First-principles data

orthorhombic V₃CAs [Cmcm, #63] | HSE06 hybrid DFT | volume: 11.7 Å³ per atom [observed: volume 12.21 Å³/atom (diffraction)]
tetragonal Na₅CuO₂Te [P4/mmm, #123] | MACE-MPA-0 (machine-learned potential) | volume: 21.3 Å³ per atom
BaPdAgBiSb [Pma2] | DFT (PBEsol) | volume: 25.8 Å³ per atom
monoclinic Ti₇Mn₂ [C2/m, #12], under biaxial strain of -0.8% in the (001) plane | SevenNet-l3i5 (machine-learned potential) | volume: 15.1 Å³ per atom
hexagonal NbMoC₂ [P-6m2, #187] | DFT-LDA | volume: 10.7 Å³ per atom
monoclinic Au₅In [P2/m, #10] | WC | volume: 17.7 Å³ per atom
Cd3Mg2S3Te2 [I-4m2] | PET-OMAD-S (machine-learned potential) | volume: 27.6 Å³ per atom
rhombohedral HgPbSeTe [R3m, #160] | r2SCAN meta-GGA | volume: 37.3 Å³ per atom